First-principles data

CrRuIrGa in #160 (+1% uniaxial strain along [1-100]) was studied in DFT-r2SCAN, where its V/N equals 13.5 Å^3/atom.
HfSi$_5$CGe$_5$ in #156 was studied in vdW-DF3-opt1, where its N(E) within ~0.4 eV of E$_F$ equals 0.306 states/eV per atom.
AgNaVF$_6$ in #216 was studied in DFT (LDA), where its calculated band gap equals 0.00 eV.
Within PET-OMat-S (machine-learned potential), LiHg2GaTe4 in I-42m (remark: without LO-TO splitting) is found to have a top zone-centre optical mode of 284 cm-1.
Within rev-vdW-DF2, Zr2VS4Te2 in Cm is found to have a cell parameter a of 13.99 Å, a cell length b of 3.600 Å, a cell length c of 9.348 Å, a mass density of 4.678 g/cm3, an average nearest-neighbor distance ⟨d$_{NN}$⟩ of 2.549 Å and a cell angle beta (conventional cell) of 111.5 deg.
Within DFT-r2SCAN, Cd$_3$S$_2$Te in #71 is found to have a N(E) within ~0.2 eV of E$_F$ of 0.101 states/eV per atom.
GaLuO3 in R3m was studied in HSE06@PBE, where its calculated band gap equals 2.83 eV.
Within MACE-MPA-0 (machine-learned potential), Ba$_2$RuHgO$_6$ in #225 (remark: without LO-TO splitting) is found to have a top zone-centre optical mode of 672 cm-1.
Within DFT-PBEsol, CsNa$_2$TaTeSe$_3$ in #8 is found to have a V/N of 32.6 Å^3/atom.
Within MACE-MPA-0 (machine-learned potential), Ta$_2$TiSiC$_4$ in #156 (-1% biaxial strain in the (10-10) plane) is found to have a V/N of 12.7 Å^3/atom.
Ga$_4$AlN$_3$As$_2$ in #8 (on the lattice of In4AlN3As2) was studied in DFT-HSE06, where its calculated band gap equals 0.00 eV.
Within DFT (LDA), MoSnS$_2$Te$_2$ in #164 (on the lattice of ZrSnS2Te2) (remark: doubtful) is found to have a N(E) within ~0.2 eV of E$_F$ of 0.848 states/eV per atom.
AuCu$_3$Sn$_4$ in #164 (+0.5% uniaxial strain along [11-20]) was studied in DFT-r2SCAN, where its average lateral strain equals -0.199 %.
C3H6N2S in P21/c (at 2 GPa) was studied in r2SCAN+D3(BJ) (remark: without LO-TO splitting), where its top zone-centre optical mode equals 3528 cm-1.
SrGaSiH in P3m1 was studied in DFT-HSE06, where its cell parameter a equals 4.172 Å, its cell length c equals 4.984 Å and its mass density equals 4.121 g/cm3. Measurements on it find a = 4.188, c = 5.003 Å (diffraction).
Within PET-OMat-S (machine-learned potential), Mg$_2$ScN in #166 (on the lattice of Mg2InN) is found to have a single-crystal elastic constant C44 of 23.06 GPa, a ν$_H$ of 0.298, an isotropic aggregate V$_P$ of 6.595 km/s, a transverse sound velocity v$_t$ of the polycrystalline aggregate of 3.535 km/s and an elastic Debye temperature θ$_D$ of 454.4 K.